Within DFT (r2SCAN), Li substituting for Pt in a sheet of PtTeSe4 (25% Li) is found to have a calculated widest gap in the density of states around EF of 0.843 eV and a calculated ε(lowest unoccupied) − ε(highest occupied) of 0.000 eV.
Li substituting for V in tetragonal zircon BiVO4 (space group I41/amd) (1 in 6) was studied in r2SCANh, where its calculated widest gap in the density of states around EF equals 1.889 eV and its calculated ε(lowest unoccupied) − ε(highest occupied) equals 1.889 eV.
Within hybrid DFT (HSE06), a B_Si center (site 4 of 6) in Ge2Si3Sn2 (space group Cm) (1 in 18) is found to have a calculated widest gap in the density of states around EF of 0.356 eV and a calculated ε(lowest unoccupied) − ε(highest occupied) of 0.000 eV.
A neutral K interstitial in KMnSbCl6 (space group P312) (27-atom cell) was studied in RS-DDH (remark: doubtful), where its calculated widest gap in the density of states around EF equals 2.748 eV.
BiNSr3 (space group P63/mmc) was studied in evGW@r2SCAN, where its calculated widest gap in the density of states around EF equals 0.417 eV and its calculated ε(lowest unoccupied) − ε(highest occupied) equals 0.417 eV. Measurements on BiNSr3 (Pm-3m) find a band gap of 0.89 eV (powder, diffuse reflectance).
An Ir_Si center in orthorhombic S2Si (space group Ibam) (1 in 16) was studied in HSEsol (remark: doubtful), where its calculated widest gap in the density of states around EF equals 1.401 eV.
A S_Pb⁰ center (site 6 of 6) in Pb3S2Se (space group Cm) (36-atom cell) was studied in DFT (r2SCAN), where its calculated widest gap in the density of states around EF equals 0.532 eV and its calculated ε(lowest unoccupied) − ε(highest occupied) equals 0.532 eV.
A V_F⁰ center in AgF2Na (space group P63/mmc) (32-atom cell) was studied in hybrid DFT (HSE06), where its calculated widest gap in the density of states around EF equals 2.158 eV and its calculated ε(lowest unoccupied) − ε(highest occupied) equals 0.000 eV.
SnS2 (space group I41/amd) was studied in TASK, where its calculated widest gap in the density of states around EF equals 2.057 eV and its calculated ε(lowest unoccupied) − ε(highest occupied) equals 2.057 eV. In the lab, SnS2 (P-3m1) shows a band gap of 2.22 eV (single crystal, n-type, grown by chlorine vapor transport).
Al5As4Ga3P4 (space group R3m) was studied in B3LYP, where its calculated widest gap in the density of states around EF equals 2.336 eV and its calculated ε(lowest unoccupied) − ε(highest occupied) equals 2.336 eV.
Within DD-r2SCANH, As substituting for P in SnP2O6F2 (space group P-3) (1 in 6) is found to have a calculated widest gap in the density of states around EF of 8.845 eV and a calculated ε(lowest unoccupied) − ε(highest occupied) of 8.845 eV.
BeMgO4Zn2 (space group I-42m) was studied in mBJ, where its calculated widest gap in the density of states around EF equals 4.020 eV and its calculated ε(lowest unoccupied) − ε(highest occupied) equals 4.020 eV.